We ran PET-OMat-S (machine-learned potential) on tetragonal ScGeSb (space group P4/nmm, tetragonal) and found that its shear modulus (Hill average) is 44.16 GPa, its Young's modulus (Hill average) is 109.2 GPa, its elastic constant C11 is 130.1 GPa, its elastic constant C12 is 52.99 GPa, its elastic constant C13 is 29.37 GPa and its elastic constant C33 is 138.3 GPa.
When hexagonal ZnHf₅ (space group P-62m, hexagonal) is calculated with PBEsol, the bulk modulus is 110 GPa.
When BrCl (space group Cmcm) (-0.5% biaxial strain in the (100) plane) is calculated with HSE06+BSE, the binding energy of the lowest direct exciton is 1.632 eV and the energy of the lowest bright exciton is 2.693 eV.
We ran PBEsol on orthorhombic VWO₄ (space group Imm2, orthorhombic) and found that its volume is 17.2 Å³/atom.
When orthorhombic CoZr₂Si₂ (space group Immm, orthorhombic) is calculated with RPA@r2SCAN, the formation energy is -0.84 eV/atom.
We ran PET-MAD-S 1.6 (machine-learned potential) on monoclinic AlGa₂InN₂As₂ (space group Pm, monoclinic) and found that its lowest optical phonon at the zone centre (negative if imaginary) is 64.61 cm⁻¹.
When trigonal Zn₃MgSe₂Te₂ (space group P3m1, trigonal) (at 4 GPa) is calculated with r2SCAN, the volume is 25.0 Å³/atom.
When tetragonal AuNbTi (space group P4/nmm, tetragonal) is calculated with optB86b-vdW, the volume is 17.1 Å³/atom.
When MgSc3Ag2 (space group P4/mmm) (on the lattice of MgSc3Pd2) is calculated with HSE06, the density of states within about 0.2 eV of the Fermi level is 0.615 states/eV per atom.
We ran PBEsol on tetragonal ZnCu₂I₄ (space group P-42m, tetragonal) and found that its mean electronic relative permittivity is 5.910 and its long-wavelength refractive index (mean over directions) is 2.431.
We ran SevenNet-0 (machine-learned potential) on hexagonal PdCaO₃ (space group P6₃22, hexagonal) and found that its elastic constant C44 is 38.47 GPa, its Poisson's ratio (Hill average) is 0.339, its longitudinal speed of sound in a polycrystal is 5.407 km/s, its transverse speed of sound in a polycrystal is 2.671 km/s and its elastic Debye temperature is 371.2 K.
We ran MACE-MPA-0 (machine-learned potential) on cubic MnMo₂V (space group F-43m, cubic) and found that its lowest optical phonon at the zone centre (negative if imaginary) is 198.8 cm⁻¹.
We ran r2SCAN+D3(BJ) on Na2SrGeI6 (space group R3) and found that its calculated smallest direct gap is 3.367 eV.
In the lab, unstrained VLi3O4 (Pmn21) shows an optical gap of 3.87 eV (single crystal, UV-visible transmission edge). We ran HISS on monoclinic VLi₃O₄ (space group C2/m, monoclinic) (on the lattice of Li3TaO4) and found that its calculated smallest direct gap is 3.526 eV.
When cubic AlRh₂Cd (space group Fm-3m, cubic) (on the lattice of CdRh2In) is calculated with HSE06, the calculated band gap is 0.00 eV.
When tetragonal CdZnPt₂Sr (space group I-4m2, tetragonal) is calculated with r2SCAN, the resistivity from phonons at 300 K (in the basal plane) is 16.92 μΩ cm, the resistivity from phonons at 300 K (along c) is 9.839 μΩ cm, the electron-phonon coupling constant λ is 0.301 and the electrons' mean free path at 300 K is 12.23 nm.
When tetragonal GaPt₅P (space group P4/mmm, tetragonal) (-1.5% uniaxial strain along [110]) is calculated with HSE06, the calculated band gap is 0.00 eV.
When tetragonal ZnSrSi₂N₄ (space group I-4, tetragonal) is calculated with r2SCAN, the formation energy is -1.03 eV/atom.
When CaZrBi2 (space group R-3m) (+2.4% uniaxial strain along [1-100]) is calculated with LDA, the density of states within about 0.2 eV of the Fermi level is 0.284 states/eV per atom and the mean Fermi velocity is 5.228 10⁵ m/s.
When YCoSi (space group P4/nmm) is calculated with optPBE-vdW, the density of states within about 0.4 eV of the Fermi level is 0.848 states/eV per atom, the spin polarisation near the Fermi level is 13.02 % and the largest spin moment on one atom is 0.248 μB.
When rhombohedral Pb₂GeSi₂ (space group R-3m, rhombohedral) (on the lattice of Sn2GeSi2) is calculated with PBEsol (remark: doubtful: a control may not isolate what it is meant to, or may not be quite as described), the density of states within about 0.2 eV of the Fermi level is 0.328 states/eV per atom.
We ran SCAN+rVV10 on hexagonal ZnHf₂N (space group P6₃/mmc, hexagonal) (at 1.5 GPa) and found that its volume is 14.9 Å³/atom.
We ran PET-OMAD-S (machine-learned potential) on orthorhombic CaCl₂ (space group Pbcn, orthorhombic) (remark: without LO-TO splitting) and found that its highest zone-center phonon frequency is 249 cm-1.
We ran HSE06 on rhombohedral EuOH (space group R-3m, rhombohedral) and found that its largest spin moment on one atom is 5.984 μB.
We ran PET-OMat-S (machine-learned potential) on NaLiNi2O4 (space group P-1) and found that its bulk modulus is 109 GPa.
When tetragonal RbCl₂F (space group P4/mmm, tetragonal) is calculated with HSE06, the lowest optical phonon at the zone centre (negative if imaginary) is 57.89 cm⁻¹.
When cubic RhCo₃ (space group Pm-3m, cubic) is calculated with LDA (VWN), the net magnetic moment is 1.38 μB/atom.
When rhombohedral Ag₃Rb₃Sb₂ (space group R-3m, rhombohedral) is calculated with r2SCAN+SOC, the formation energy is -0.42 eV/atom.
We ran PBEsol on Ti6Ga2As (space group P-62m) and found that its elastic constant C33 is 189.4 GPa, its elastic constant C44 is 89.00 GPa, its Poisson's ratio (Hill average) is 0.270, its longitudinal speed of sound in a polycrystal is 6.375 km/s, its transverse speed of sound in a polycrystal is 3.579 km/s and its elastic Debye temperature is 471.1 K.
When 3R β-CuCNS (space group R3m, rhombohedral) is calculated with PBEsol, the static dielectric constant is 5.7.
We ran HSE06 on tetragonal Cs₂Ca₂SbBi (space group P4mm, tetragonal) and found that its bulk modulus is 17 GPa.
When AgAuCd2Ga2Te6 (space group P1) is calculated with WC (remark: doubtful: it includes the strain energy of another functional's geometry), the formation energy is -0.24 eV/atom.